LDA gives rock-salt TiN(001) surface (slab thickness = 8.3 Å) a DOS near E$_{F}$ (about ±0.2 eV) of 0.515 states/eV per atom.
PBEsol gives Ta2WMo2 [I4mm] a second-order elastic constant C$_{33}$ of 441.7 GPa and a second-order elastic constant C$_{44}$ of 91.11 GPa.
HSE06 gives 4H-SiC(10$\bar{1}$0) surface (d$_{slab}$ = 10.7 Å, hydrogen termination) a calculated energy gap of 3.6 eV. Measurements on bulk SiC (4H polytype, P63mc) find a band gap of 3.26 eV.
PBEsol predicts that LaTaO$_{4}$(010) surface [C2/c] (slab thickness = 5.7 Å) has a valence band maximum below the vacuum level of 6.8 eV.
PBE+D3 predicts that Bi2Sb2STe2Se3 [Pm] (remark: doubtful: it includes the strain energy of another functional's geometry) has an enthalpy of formation of -0.3 eV atom⁻¹.
optB88-vdW gives Ru [Fm-3m] an atomic volume of 14 Å³ per atom. In the lab, Ru (P63/mmc) shows a volume of 13.55 Å³/atom (diffraction).
LDA gives chalcopyrite CuAlS$_{2}$(110) surface (slab thickness = 3.7 Å) a valence band maximum below the vacuum level of 6.0 eV.
r2SCAN gives ScGaO3 [Pnma] a cell length a of 5.354 Å, a lattice parameter b of 7.488 Å, a c-axis length of 5.030 Å, a volumetric mass density of 5.358 g/cm^3, a mean distance to the closest neighbouring atom of 1.987 Å and a minimum distance between any two atoms of 1.950 Å.
PBE gives Hf2ZrTiTe8 [P2/m] (remark: doubtful: it includes the strain energy of another functional's geometry) an enthalpy of formation of -0.8 eV atom⁻¹.
PBE gives the (110) surface of LuAuSn [F-43m] (7.0 Å film) a work function of 3.8 eV.
PBEsol predicts that ScIn2Al3N6 [P3m1] has a calculated width of the largest electronic gap close to E$_{F}$ of 0.753 eV and a calculated occupied-unoccupied gap of 0.753 eV.
r2SCAN predicts that Ag$_{2}$Ti$_{2}$SiGe(100) surface [Pmn2$_{1}$] (slab thickness = 7.6 Å) has a surface energy σ of 1.7 J m⁻².
r2SCAN gives a (101)-cut slab of CoSn$_{2}$ (≈8 Å thick, Sn → Sc substitution at the outermost Sn sites) a DOS near E$_{F}$ (about ±0.2 eV) of 0.678 states/eV per atom.
LDA gives InGaP$_{2}$(11$\bar{2}$0) surface [P3m1] (slab thickness = 6.0 Å) a valence band maximum below the vacuum level of 5.7 eV.
WC gives a Sn dopant on a Nb site (site 1 of 2) in NaLiNb$_{2}$O$_{6}$ [R3] (substitution level 1/8) (remark: doubtful: it includes the strain energy of another functional's geometry) a substitution energy E$_{sub}$ of 6.6 eV.
r2SCAN+rVV10 predicts that a two-dimensional structure of MoWTe$_{4}$ [C2/m] (2-layer slab) has a cleavage energy of 0.4 J m⁻².
LDA gives ZrTiN$_{2}$ [R$\bar{3}$m] a DOS near E$_{F}$ (about ±0.4 eV) of 0.385 states/eV per atom.
PBE predicts that a (100)-cut slab of Ga$_{2}$Al$_{2}$P$_{3}$Cl$_{3}$ (film thickness ~10 Å, plane indexed on the ordered lattice, N replacing the outermost P atoms) has an electron affinity of 4.3 eV.
HSEsol predicts that MgZn$_{3}$O$_{4}$(11$\bar{2}$0) surface [R3m] (slab thickness = 4.8 Å) has an electron affinity of 3.3 eV.
PET-MAD-S 1.6 (machine-learned potential) predicts that Pd substituting for Ag (site 2 of 2) in Ag3Cu3Sn2 [Pmm2] (under -0.75% of biaxial strain in the (100) plane (on the ordered crystal's own axes), 1 in 12) has a substitution energy E$_{sub}$ of -1.0 eV.
bond-order (force field) predicts that zinc-blende CdSe [F$\bar{4}$3m] has a shear modulus (VRH average) of 18.51 GPa, a VRH Young's modulus of 49.70 GPa, a second-order elastic constant C$_{11}$ of 70.54 GPa, a second-order elastic constant C$_{12}$ of 43.46 GPa, a second-order elastic constant C$_{44}$ of 22.83 GPa and a Poisson's ratio (Voigt–Reuss–Hill average) of 0.342. When CdSe (F-43m) is measured, the Young's modulus is 53 GPa (film, on GaSb (211)B substrate, nanoindentation). When CdSe (P63mc) is measured, the shear modulus is 15.3 GPa and the Poisson's ratio is 0.37.
PET-OMAD-S (machine-learned potential) predicts that Ta$_{2}$NbCN$_{2}$ [Amm2] has a softest optical mode frequency at q = 0 (negative if unstable) of 164.1 cm^-1.
PBE predicts that RuIr(10$\bar{1}$1) surface [P$\bar{3}$m1] (slab thickness = 9.1 Å) has a calculated energy gap of 0.0 eV.
PET-OMAD-S (machine-learned potential) predicts that GaBAl$_{6}$N$_{8}$ [Cm] (remark: doubtful: the cell and its end members may not have kept one structure) has an excess enthalpy over a mechanical mixture of Cm GaAl$_{3}$N$_{4}$ and Cm BAl$_{3}$N$_{4}$ of 10.25 meV atom⁻¹.
PBEsol predicts that K$_{2}$Au$_{3}$(100) surface [Immm] (slab thickness = 7.3 Å) has a surface energy σ of 0.5 J m⁻².
PBEsol gives TiNbSi$_{4}$ [F222] a DOS near E$_{F}$ (about ±0.2 eV) of 0.256 states/eV per atom.
PBEsol gives MgCdZn$_{2}$S$_{4}$(010) surface [Cm] (slab thickness = 3.9 Å) a surface energy σ of 0.4 J m⁻².
PBEsol predicts that a neutral Nb vacancy defect in a sheet of NbSe$_{2}$ (36-atom host supercell) has a thickness t measured between outermost atomic centres of 3.453 Å, an average outward displacement of the defect's nearest neighbors of 0.030 Å and a largest host-atom relaxation distance of 0.106 Å.
PBEsol predicts that WZ AlAs(11$\bar{2}$0) surface (slab thickness = 6.0 Å) has a mean distance to the closest neighbouring atom of 2.434 Å, a film thickness t from the outermost nuclear positions of 4.440 Å and a minimum distance between any two atoms of 2.410 Å.
r2SCAN predicts that CsRbK$_{2}$Nb$_{4}$O$_{12}$ [I4/mmm] has an enthalpy of formation of -2.7 eV atom⁻¹.
HSE06@PBE gives SiGeN$_{2}$O [Cc] a calculated energy gap of 5.2 eV.
PBEsol predicts that a Ga dopant on a Hg site (site 3 of 3) in HgZnS$_{2}$ [P3m1] (substitution level 1/9) (remark: doubtful) has a substitution energy E$_{sub}$ of -0.8 eV.